Simulation summary

According to DFT (r2SCAN), a (010)-oriented surface of AsRuSb (#14) (16.1 Å film) has an ionization potential of 5.0 eV.
At the HISS level, a (010)-oriented surface of Al₂Ga₃NP₄ (#8) (7.5 Å film) shows an ionization potential of 6.4 eV.
At the r2SCAN+rVV10+SOC level, a (101̄1)-oriented surface of ilmenite-type CaO₃Sn (9.1 Å film) shows an ionization potential of 5.2 eV. Experimentally, CaO3Sn (Pnma) has an ionisation energy of 8.207 eV (film, 17 nm, in situ UPS).
According to DFT-LDA, a (0001)-oriented surface of bismuth selenide Bi₂Se₃ (#167) (9.7 Å film) has an ionization potential of 5.0 eV.
According to r2SCAN+D4, the (100) surface of CuBiS2 (Fdd2) (7.6 Å film) has an ionization potential of 4.3 eV.
At the LAK level, an atomically thin sheet of chromium sulfide CrS₂ (#160) (3 layers) (remark: doubtful) shows an ionization potential of 5.8 eV.
At the mBEEF level, a (001)-oriented surface of pyrite N₂Pd (4.8 Å film) shows an ionization potential of 4.2 eV.
At the hybrid DFT (HSE06) level, a (101̄0)-oriented surface of GeSiSn₂ (#164) (3.7 Å film, hydrogen-capped) shows an ionization potential of 4.7 eV.
At the DFT-LDA level, an atomically thin sheet of rhombohedral As₂Te₃ (2 layers) shows an ionization potential of 4.9 eV.
At the r2SCAN+rVV10 level, a (112̄0)-oriented surface of magnesium lanthanum manganese oxide MgLa₂MnO₆ (#148) (11.0 Å film) shows an ionization potential of 6.0 eV.
According to DFT (r2SCAN), the (11-20) surface of CeTi2O6 (P-31m) (7.6 Å film) has an ionization potential of 7.1 eV.
According to N12, a (110)-oriented surface of Pb₅SSe₄ (#87) (13.6 Å film) has an ionization potential of 4.5 eV.
According to hybrid DFT (HSE06), a (110)-oriented surface of sodium silver chloride NaAg₂Cl₃ (#139) (11.0 Å film) has an ionization potential of 6.4 eV.
At the DFT (PBEsol) level, a (001)-oriented surface of Ba₂N₃P (#2) (12.5 Å film) shows an ionization potential of 3.4 eV.
At the DFT (r2SCAN) level, a (100)-oriented surface of CdHg₄Se₃Te₂ (#44) (8.9 Å film) shows an ionization potential of 5.4 eV.
According to vdW-DF2, a (110)-oriented surface of AgBi₃Br₂O₄ (#38) (7.8 Å film) has an ionization potential of 5.3 eV.